Calculations on Ti6PtTe2 in No. 189 with SCAN yield a formation energy of -0.71 eV per atom.

With r2SCAN, we obtain for ScNiSn in No. 216 a formation energy of -0.66 eV per atom.

Calculations on TiSi3C4 in No. 160 with AM05 (remark: doubtful: it includes the strain energy of another functional's geometry) yield a formation energy of -0.14 eV per atom.

Calculations on Li2Zn2AsP in Cm with HSE06 yield a formation energy of -0.59 eV per atom.

Calculations on InGa2AlSb4 in No. 160 with PBEsol yield a formation energy of -0.09 eV per atom.

Calculations on CsRbCaBrI3 in No. 44 with LDA yield a formation energy of -1.97 eV per atom.

Calculations on TiAl3 in P63/mmc with rSCAN yield a formation energy of -0.36 eV per atom. In experiments on TiAl3 (I4/mmm), the formation enthalpy is -148 kJ/mol (at 298 K, by direct reaction calorimetry).

With PBEsol, we obtain for Pt2Zn2Si in No. 164 a formation energy of -0.50 eV per atom.

With r2SCAN, we obtain for Ba2AuSb in R-3m a formation energy of -1.12 eV per atom.

With PBEsol, we obtain for CaMg3Se4 in No. 221 a formation energy of -1.41 eV per atom.

Calculations on RuPd2NiGe2 in No. 115 with SOGGA yield a formation energy of -0.36 eV per atom.

Calculations on W2SiGe in Cmmm with LDA yield a formation energy of 0.28 eV per atom.

With HSE06, we obtain for AlVCl6 in R-3 a formation energy of -1.54 eV per atom.

With SCAN, we obtain for CsNa2As in No. 225 a formation energy of -0.38 eV per atom.

With rev-vdW-DF2, we obtain for Rb2CaBr2I2 in No. 139 a formation energy of -2.05 eV per atom.

With PBEsol, we obtain for GaAl3Sb2As2 in No. 25 a formation energy of -0.23 eV per atom.

Calculations on NaMg2Cd2P3 in No. 166 with LDA yield a formation energy of -0.42 eV per atom.

With r2SCAN+rVV10, we obtain for FeNi7 in No. 225 a formation energy of -0.05 eV per atom.

Calculations on TaNb3CN3 in P4mm with PBEsol yield a formation energy of -1.03 eV per atom.

Calculations on ZrTi5N6 in No. 164 with r2SCAN yield a formation energy of -1.92 eV per atom.

Calculations on LuWN3 in No. 11 with LDA (remark: doubtful: it includes the strain energy of another functional's geometry) yield a formation energy of -1.28 eV per atom.

With rev-vdW-DF2, we obtain for AuSbS2 in No. 6 a formation energy of -0.03 eV per atom.

With HSE06, we obtain for LaCuZnAl2 in No. 119 a formation energy of -0.43 eV per atom.

With HSE06+D3(BJ), we obtain for TaReS3Te in No. 156 a formation energy of -0.75 eV per atom.

Calculations on TiWRu6 in P4/mmm with PBEsol yield a formation energy of -0.10 eV per atom.

With PBEsol, we obtain for BaPtZn in P63/mmc a formation energy of -0.61 eV per atom.

Calculations on Mg4S2SeTe in No. 38 with SCAN yield a formation energy of -1.40 eV per atom.

With r2SCAN, we obtain for In4BAs3Sb2 in R3m a formation energy of 0.02 eV per atom.

Calculations on Hg3Ga3Sb2AsTe3 in Cm with HSE06 (remark: doubtful: it includes the strain energy of another functional's geometry) yield a formation energy of -0.26 eV per atom.

Calculations on Li2CdSnSe2Te2 in C2 with HSE06 yield a formation energy of -0.79 eV per atom.

Calculations on Mo3Rh2Co in No. 187 with PBEsol yield a formation energy of -0.01 eV per atom.

With LAK, we obtain for La4N3 in Pm-3m a formation energy of -1.28 eV per atom.